Computed values

Task: estimate the r2SCAN meta-GGA result for monoclinic La2AgP2O (C2/m).
Answer: pressure coefficient of the band gap dE_g/dP -0.3 meV/GPa, calculated change in band gap per unit volumetric strain 0.03 eV, calculated slope of the minimum direct gap vs. ln(V/V0) 0.41 eV and K 80.3 GPa

Q: What does r2SCAN meta-GGA give for monoclinic lithium hexahydroxostannate (P2_1/c)?
A: The pressure coefficient of the band gap dE_g/dP is 75.2 meV/GPa, the calculated change in band gap per unit volumetric strain is -3.47 eV, the calculated slope of the minimum direct gap vs. ln(V/V0) is -3.47 eV and the K is 46.1 GPa.

Q: What does r2SCAN meta-GGA give for cotunnite-type SrH2 (Pnma)?
A: The pressure coefficient of the band gap dE_g/dP is -13.7 meV/GPa, the calculated change in band gap per unit volumetric strain is 0.54 eV, the calculated slope of the minimum direct gap vs. ln(V/V0) is -0.44 eV and the K is 39.2 GPa.
When SrH2 (P63/mmc) is measured, the bulk modulus is 42.4 GPa (extrapolated to zero pressure from above about 7 GPa, at room temperature, by x-ray diffraction under compression, on a powder).

Task: estimate the r2SCAN+rVV10 result for monoclinic PbGa2Br8 (C2/m).
Answer: pressure coefficient of the band gap dE_g/dP -275 meV/GPa, calculated change in band gap per unit volumetric strain 2.40 eV, calculated slope of the minimum direct gap vs. ln(V/V0) 1.95 eV and K 8.7 GPa

Task: estimate the r2SCAN meta-GGA result for rhombohedral calcium orthoborate (R-3c).
Answer: pressure coefficient of the band gap dE_g/dP 72.1 meV/GPa, calculated change in band gap per unit volumetric strain -6.23 eV, calculated slope of the minimum direct gap vs. ln(V/V0) -6.59 eV and K 86.4 GPa

Task: estimate the r2SCAN meta-GGA result for Na3La9O3(BO3)8 (P-62m).
Answer: pressure coefficient of the band gap dE_g/dP 37.7 meV/GPa, calculated change in band gap per unit volumetric strain -4.37 eV, calculated slope of the minimum direct gap vs. ln(V/V0) -4.37 eV and K 116 GPa

Q: What does r2SCAN meta-GGA give for monoclinic NaScAs2O7 (C2)?
A: The pressure coefficient of the band gap dE_g/dP is 42.6 meV/GPa, the calculated change in band gap per unit volumetric strain is -4.25 eV, the calculated slope of the minimum direct gap vs. ln(V/V0) is -4.53 eV and the K is 99.6 GPa.

Task: estimate the r2SCAN+U result for orthorhombic MgZnMoO4 (Imma).
Answer: pressure coefficient of the band gap dE_g/dP -3.7 meV/GPa, calculated change in band gap per unit volumetric strain 0.60 eV, calculated slope of the minimum direct gap vs. ln(V/V0) 0.13 eV, logarithmic volume derivative of the magnetic moment 0.47 and K 161 GPa

Q: What does r2SCAN+U give for triclinic Mg2MnSbO6 (P1)?
A: The pressure coefficient of the band gap dE_g/dP is -7.9 meV/GPa, the calculated change in band gap per unit volumetric strain is 1.30 eV, the calculated slope of the minimum direct gap vs. ln(V/V0) is 1.25 eV, the logarithmic volume derivative of the magnetic moment is 0.25 and the K is 165 GPa.

Q: What does r2SCAN meta-GGA give for B1 scandium nitride?
A: The pressure coefficient of the band gap dE_g/dP is -8.5 meV/GPa, the calculated change in band gap per unit volumetric strain is 1.81 eV, the calculated slope of the minimum direct gap vs. ln(V/V0) is 1.86 eV and the K is 213 GPa.
When it is measured, the bulk modulus is 221 GPa (powder, synchrotron XRD in a diamond anvil cell to 53.9 GPa).

Task: estimate the r2SCAN meta-GGA result for melilite-type Dy2Be2GeO7 (remark: 4f levels left out).
Answer: pressure coefficient of the band gap dE_g/dP 29.4 meV/GPa, calculated change in band gap per unit volumetric strain -4.96 eV, calculated slope of the minimum direct gap vs. ln(V/V0) -4.96 eV and K 169 GPa

Task: estimate the r2SCAN+rVV10 result for orthorhombic Y4SeS5 (Immm).
Answer: pressure coefficient of the band gap dE_g/dP -30.7 meV/GPa, calculated change in band gap per unit volumetric strain 2.36 eV, calculated slope of the minimum direct gap vs. ln(V/V0) 2.22 eV and K 76.9 GPa

Task: estimate the r2SCAN+U result for Ca3V5O12 (C2/c).
Answer: pressure coefficient of the band gap dE_g/dP -7.2 meV/GPa, calculated change in band gap per unit volumetric strain 0.96 eV, calculated slope of the minimum direct gap vs. ln(V/V0) 0.72 eV, logarithmic volume derivative of the magnetic moment 0.12 and K 134 GPa

Task: estimate the r2SCAN+U result for MgFeTi4O10 (Amm2).
Answer: pressure coefficient of the band gap dE_g/dP -5.1 meV/GPa, calculated change in band gap per unit volumetric strain 0.91 eV, calculated slope of the minimum direct gap vs. ln(V/V0) 0.78 eV, logarithmic volume derivative of the magnetic moment 0.00 and K 179 GPa

Q: What does r2SCAN+rVV10 give for cubic vacancy-ordered double perovskite rubidium hexaiodostannate?
A: The pressure coefficient of the band gap dE_g/dP is -196 meV/GPa, the calculated change in band gap per unit volumetric strain is 2.85 eV, the calculated slope of the minimum direct gap vs. ln(V/V0) is 2.85 eV and the K is 14.6 GPa.

Q: What does r2SCAN+U give for Cu2Mn3O8 (C2/m)?
A: The pressure coefficient of the band gap dE_g/dP is 0.0 meV/GPa, the calculated change in band gap per unit volumetric strain is 0.01 eV, the calculated slope of the minimum direct gap vs. ln(V/V0) is 0.47 eV, the logarithmic volume derivative of the magnetic moment is 0.48 and the K is 154 GPa.